Calculated properties

Cu4SiP (space group R-3m) | hybrid DFT (HSE06) | atomic volume: 14.0 Å^3/atom
Sr2CuZnN (space group P4/mmm) | rev-vdW-DF2 | atomic volume: 21.6 Å^3/atom
SrAg5 (space group F-43m), at 1.5 GPa | PET-OMat-S (machine-learned potential) | atomic volume: 21.0 Å^3/atom [lab value: SrAg5 (P6/mmm) at ambient pressure: volume = 21.29 Å³/atom (diffraction)]
In5Ga2P5As2 (space group R3m), at 2 GPa | r2SCAN+D3(BJ)-ATM | atomic volume: 24.0 Å^3/atom